First-principles data

NbAlB4 (P6/mmm); r²SCAN; density 5.09 g/cm^3; energy above the lowest-energy combination of other phases 25 meV atom⁻¹; density of states at the Fermi level 0.12 per eV per atom
antifluorite diberyllium carbide; r²SCAN; modulus of rigidity (G) 243 GPa; E-modulus 523 GPa; vs experimental value: Young's modulus = 310 GPa (fiber or wire)
lithium zinc titanium oxide (LiZn₅Ti₁₂O₃₀) (Cm, #8); r²SCAN; heat of formation -2.9 eV atom⁻¹
defect pyrochlore CsTaTeO₆ (Imma, #74); HSE; computed band gap 4.2 eV
TmV₃₁C₃₁H (Cm, #8); r²SCAN; cell volume per atom 9 Å^3/atom
Sr₅CaSi₂O₁₀ (C2/c, #15); HSE; heat of formation -3.0 eV atom⁻¹
nitrate of soda (NaNO₃) (P2₁/m, #11); r²SCAN+rVV10; cell volume per atom 12 Å^3/atom; vs experimental value: NaNO3 (R-3c): volume = 12.28 Å³/atom (diffraction)
copper(II) aluminate (CuAl₂O₄) (I4₁/amd, #141), (110) facet; r²SCAN+U; surface energy σ 1.5 J m-2
Zr8Si7Te9 (P-4m2); r²SCAN+rVV10; net magnetization 0.0 μ_B/atom
TaNiRh (I4mm); r²SCAN; density 13.48 g/cm^3; energy above the lowest-energy combination of other phases 49 meV atom⁻¹; cohesion energy 6.45 eV atom⁻¹; density of states at the Fermi level 0.42 per eV per atom
Zr₄Ge₄Sb₃As (P4mm, #99); r²SCAN; incompressibility 107 GPa
iridium mercury arsenide (Ir₂HgAs₂) (I4/mmm, #139); r²SCAN; heat of formation -0.2 eV atom⁻¹
yttrium gold aluminum oxide (Y₂AuAlO₅) (P31m, #157); r²SCAN; net magnetization 0.0 μ_B/atom
quicksilver (Hg) (R3̄m, #166), (0001) facet; r²SCAN; surface energy σ 0.3 J m-2
CsLi3Pt8Al16 (R-3m); a learned potential, on slabs that it relaxed and DFT didn't; Wulff-averaged surface energy from slabs optimized by a machine learning interatomic potential without DFT relaxation 0.83 J m-2; area fraction of the dominant facet family in the Wulff shape (MLIP-relaxed slabs, no DFT relaxation) 61 %; flatness of the equilibrium crystal shape from slabs relaxed with a machine-learning potential rather than DFT 3; elongation of the Wulff construction from slabs optimized with a machine learning interatomic potential but not with DFT 1; Wulff shape sphericity (MLIP-relaxed slabs, no DFT relaxation) 0.74
chromium nickel silicide (CrNi₁₄Si) (Pmmm, #47); r²SCAN; cell volume per atom 11 Å^3/atom
strontium tantalum oxide (Sr₆Ta₅O₁₈) (R3̄, #148); r²SCAN; modulus of rigidity (G) 73 GPa; E-modulus 187 GPa
Ba₄In₂Te₂S₅ (P4/mbm, #127); r²SCAN+rVV10; modulus of rigidity (G) 22 GPa; E-modulus 55 GPa
Gd6MoO12 (R-3); r²SCAN; modulus of rigidity (G) 67 GPa; E-modulus 174 GPa
divanadium pentoxide (V₂O₅) (P4, #75); r²SCAN; cell volume per atom 13 Å^3/atom; vs experimental value: V2O5 (Pmmn): volume = 12.80 Å³/atom (292 K, diffraction)
kappa-phase Hf₉Os₄B; r²SCAN; incompressibility 173 GPa
TaNb38O40 (P1), (1-11) surface; r²SCAN; surface energy σ 1.9 J m-2
BaSr₂Sc₆Zr₆Sb₆S₃ (Pmmn, #59); r²SCAN; incompressibility 72 GPa
Ni12Ga4B (Im-3m); r²SCAN; density 8.94 g/cm^3; energy above the lowest-energy combination of other phases 10 meV atom⁻¹; cohesion energy 4.59 eV atom⁻¹; density of states at the Fermi level 0.56 per eV per atom